Computed values

r²SCANh gives tetragonal Na₂HI (space group P4/mmm, No. 123) a calculated band gap of 3.92 eV.
HSEsol predicts that tetragonal Pt₆CoCr (space group P4mm, No. 99) (+2% (001) biaxial strain, out-of-plane dimension fixed) has an electronic DOS in a window of about ±0.4 eV centered on the Fermi energy of 0.620 states/eV per atom and a largest local magnetic moment (spin contribution) of 3.495 Bohr magnetons.
PET-OMat-S (machine-learned potential) gives monoclinic Co₃FeSi₂ (space group Cm, No. 8) (ordered, space group Cm, 53% unlike pairs) a V/N of 10.7 Å³/atom.
HSE06 gives Ni3ZnO7 (space group R-3) (+2% biaxial strain in the (0001) plane) a strain along the (0001) plane normal of -1.950 %.
r²SCAN+D3(BJ) gives monoclinic NbOBrI₂ (space group C2/m, No. 12) (+0.5% equibiaxial strain in (010)) a calculated band gap of 0.86 eV.
GGA-PBEsol gives tetragonal In₃Au₁₂Fe (space group P4/mmm, No. 123) a V/N of 17.4 Å³/atom.
PET-OMat-S (machine-learned potential) gives tetragonal NbTa₅Si₄ (space group P4/m, No. 83) a V/N of 15.9 Å³/atom.
HSE03 gives monoclinic Bi₂Sc₆SbS₃ (space group C2/m, No. 12) (cell parameters taken from Sc₆Bi₂SbSe₃) an electronic DOS in a window of about ±0.4 eV centered on the Fermi energy of 0.438 states/eV per atom.
PET-MAD-S 1.6 (machine-learned potential) predicts that tetragonal Ga₂CuAsS₂ (space group I4̄m2, No. 119) has a K_0 of 71 GPa.
GGA-PBEsol predicts that YZn2Ga2 (space group P4/nmm) has an E_f of -0.47 eV per atom.
PBEsol+U predicts that trigonal MnCaF₆ (space group P312, No. 149) has a K_0 of 58 GPa.
When C12H12CrO6 (R3) at ambient pressure is measured, the volume is 10.30 Å³/atom (293 K, diffraction). PET-OMAD-S+D3(BJ) (machine-learned potential) gives rhombohedral C₁₂H₁₂CrO₆ (space group R3, No. 146) (at p = 1 GPa) a V/N of 9.0 Å³/atom.
LDA predicts that Mn3Ge (space group P63/mmc) has a V/N of 11.0 Å³/atom.
GGA-PBEsol gives H4FeO2Cl2 (space group C2/m) (+3% uniaxial strain along [001], other dimensions held) (remark: doubtful) a calculated band gap of 0.00 eV.
PBE+U gives orthorhombic VRbSiO₄ (space group Pna2₁, No. 33) a largest local magnetic moment (spin contribution) of 1.870 Bohr magnetons.
SevenNet-0 (machine-learned potential) gives rhombohedral NiV (space group R3̄m, No. 166) a total energy with respect to the CsCl structure type of -32.33 meV per atom.